Computed values

formula & space group & case & theory & result & experiment \\
\hline
WC-type TaN & - & +0.75% biaxial strain in the (10-10) plane & DFT-r2SCAN & lattice parameter c 2.906 Å; ρ 14.87 g/cm³; mean NN distance 2.228 Å; shortest center-to-vertex distance in the Ta coordination polyhedron 2.228 Å; first-shell Ta bond distance (max.) 2.238 Å; (10$\bar{1}$0) out-of-plane strain -0.403 % & unstrained TaN (P-6m2): a = 2.938, c = 2.883 Å (diffraction); unstrained TaN (phase not stated): density = 13800 kg/m³ \\
rhombohedral SrCO$_3$ & No. 160 & -1.5% biaxial strain in the (11-20) plane & DFT-HSE06 & lattice parameter c 8.489 Å; ρ 3.815 g/cm³; mean NN distance 1.531 Å; shortest center-to-vertex distance in the Sr coordination polyhedron 2.525 Å; first-shell Sr bond distance (max.) 2.751 Å; (11$\bar{2}$0) out-of-plane strain 0.834 % & unstrained SrCO3 (strontianite, Pnma): density = 3.7 g/cm³ (298 K) \\